Computed values

Calculations on CoNi₂Si₆(112̄0) surface in P3̄m1, No. 164 (thickness t = 3.8 Å) with LDA yield a work function Φ of 4.76 eV.
With HSE03, we obtain for rock-salt tin(II) selenide(110) surface in Fm3̄m, No. 225 (thickness t = 18.9 Å) (remark: doubtful: the step to a band edge, which was taken from another method's bands, may not hold here) a calculated band gap Eg of 0.00 eV. When bulk SnSe (orthorhombic GeSe-type, Pnma) is measured, the band gap is 0.92 eV.
Calculations on a two-dimensional crystal of SiSnTe in P4/nmm, No. 129 (1 monolayer) with LDA yield an average DOS within approximately ±0.2 eV of the Fermi level of 0.457 states/eV per atom.
With PBE+D3(BJ), we obtain for a sheet of Hf4Se3S5 in Cm (1 layer) a calculated smallest valence-to-conduction band gap at the same k-point of 0.837 eV.
Calculations on AlGaO₃ in R3̄, No. 148 with LDA yield a calculated smallest valence-to-conduction band gap at the same k-point of 4.220 eV. Experiment gives AlGaO3 (alloy, R-3c) a band gap of 6.45 eV (film, XPS energy-loss onset).
Calculations on a neutral missing oxygen atom (2-fold site) in cadmium hafnate in R32, No. 155 (30-atom supercell) with PBE yield a mean radial shift ⟨Δr⟩ of the defect's first neighbours (negative if inward) of 0.277 Å and a maximum host-atom displacement of 0.617 Å.
With LDA, we obtain for marcasite ruthenium diphosphide(110) surface (thickness t = 7.7 Å) (remark: doubtful: it includes the strain energy of another functional's geometry) a γ_surf of 2.14 J/m^2.
With PBEsol, we obtain for a neutral Mo vacancy in WMoN2 in P63/mmc (32-atom cell) (remark: doubtful: the average over energy may be far from the value at the Fermi level itself, and can even change the other way) an average DOS within approximately ±0.4 eV of the Fermi level of 0.362 states/eV per atom.
Calculations on Bi₂SSb₂Se₂Te₃ in Pm, No. 6 with PBE+D3(BJ) yield a density of 6.894 g/cc, a mean nearest-neighbour distance of 2.870 Å, a unit-cell parameter a of 7.250 Å, a b lattice parameter of 4.176 Å, a c of 10.15 Å and an angle between the a and c axes of the conventional cell of 104.6 deg.
With PET-OMat-S+D3(BJ) (machine-learned potential), we obtain for ordered In₀.₅Ga₀.₅N(100) surface in Pmn2₁, No. 31 (thickness t = 6.8 Å) a γ_surf of 1.60 J/m^2.
Calculations on a neutral W vacancy in W2B in I4/mcm (24-atom cell, B-rich) with SevenNet-l3i5 (machine-learned potential) yield a formation energy of 1.83 eV.
Calculations on Nb substituting for Ti (next to 2 Ge and 8 Si) in Ti2GeSi3 in P2 (6.25% Nb) with PBEsol yield an average DOS within approximately ±0.4 eV of the Fermi level of 0.327 states/eV per atom.
With PBEsol, we obtain for InMg₅(101̄0) surface in P6̄2m, No. 189 (thickness t = 9.6 Å) a work function Φ of 3.55 eV.
With PET-OMat-S (machine-learned potential), we obtain for a neutral missing zinc atom in zinc(II) oxide in I4/mmm, No. 139 (32-atom supercell at -0.8% equibiaxial strain parallel to (001), Zn-rich growth conditions) a formation energy of 3.35 eV.
Calculations on ordered CdAs₀.₅P₁.₅ in C2, No. 5 with r2SCAN yield a calculated band gap Eg of 0.91 eV.
Calculations on a neutral Ti-on-Al antisite (next to 8 Al, 2 Mo and 2 Ti) in Ti3MoAl8 in Amm2 (36-atom cell) with r2SCAN yield an average DOS within approximately ±0.4 eV of the Fermi level of 0.502 states/eV per atom.
Calculations on a neutral missing magnesium atom in magnesium cyanamide in R3̄m, No. 166 (32-atom cell, chemical potentials of the pure elements) with LDA (remark: doubtful: it includes the strain energy of another functional's geometry) yield a formation energy of 7.05 eV.
Calculations on a neutral hydrogen interstitial defect in low cristobalite (silicon dioxide) (24-atom host supercell, O-rich regime) with SevenNet-0 (machine-learned potential) yield a formation energy of 2.37 eV.
Calculations on Fe₃Sn in P6₃/mmc, No. 194 with r2SCAN yield a magnetization M of 1.90 μ_B/atom. Measurements on Fe3Sn (P63/mmc) find a saturation moment per atom of 1.7 μB (single crystal, 2 K, SQUID magnetometry).
With SCAN, we obtain for As₂In₃P(100) surface in C2, No. 5 (thickness t = 18.9 Å) an E_vac − E_CBM of 4.23 eV.
With optB88-vdW, we obtain for AgIn(100) surface in C2/m, No. 12 (thickness t = 9.6 Å) a calculated band gap Eg of 0.00 eV.
Calculations on a neutral Zn vacancy (site 2 of 2) in Zn3CdAs8 in C222 (24-atom cell, from the pure elements) with PBE+D3(BJ) (remark: doubtful: it includes the strain energy of another functional's geometry) yield a formation energy of 2.04 eV.
With MACE-MPA-0 (machine-learned potential), we obtain for As₂GaIn₂P in P3m1, No. 156 a minimum optical phonon frequency ω_min at the Γ point (imaginary modes negative) of 46.99 cm⁻¹.
Calculations on neutral selenium on the tellurium site (next to 3 Mo) in MoSe₂Te₂W in P3m1, No. 156 (24-atom cell, chemical potentials of the pure elements) with SCAN (remark: doubtful: it includes the strain energy of another functional's geometry) yield a formation energy of -0.67 eV.
With HSE06@PBE, we obtain for a two-dimensional crystal of BiSbSeTe₂ in R3m, No. 160 (thickness of 3 layers) (remark: doubtful) an ionization energy of 5.03 eV.
With PBE+D3(BJ), we obtain for a two-dimensional crystal of Ge₅P₆Si in Cm, No. 8 (1 monolayer) an enthalpy of formation of 0.05 eV per atom.
Calculations on the (11-20) surface of ThAl2 in P6/mmm (6.6 Å film) with BLYP yield a calculated band gap Eg of 0.00 eV.
With PBE+D3(BJ), we obtain for a neutral missing titanium atom in S₂Se₂TiZr in P3̄m1, No. 164 (24-atom supercell) an average DOS within approximately ±0.4 eV of the Fermi level of 0.451 states/eV per atom.
Calculations on rock-salt zirconium mononitride with PBEsol (remark: doubtful: it includes the strain energy of another functional's geometry) yield an enthalpy of formation of -1.97 eV per atom. In the lab, it shows a formation enthalpy of -87 kcal/mol (298 K).
Calculations on ordered GaP₀.₂As₀.₈(112̄0) surface in R3m, No. 160 (thickness t = 4.0 Å) with PBE yield an E_vac − E_CBM of 3.70 eV.
With PBE, we obtain for CaSiSr(001) surface in Pnma, No. 62 (thickness t = 9.1 Å) a mean nearest-neighbour distance of 3.038 Å, a separation of the film's two opposite outermost atomic planes of 7.673 Å and a minimum nearest-neighbour distance of 2.969 Å.
With PBEsol, we obtain for Mg₂Si₂Zn(001) surface in P2/c, No. 13 (thickness t = 13.3 Å) a mean nearest-neighbour distance of 2.563 Å, a separation of the film's two opposite outermost atomic planes of 12.47 Å and a minimum nearest-neighbour distance of 2.394 Å.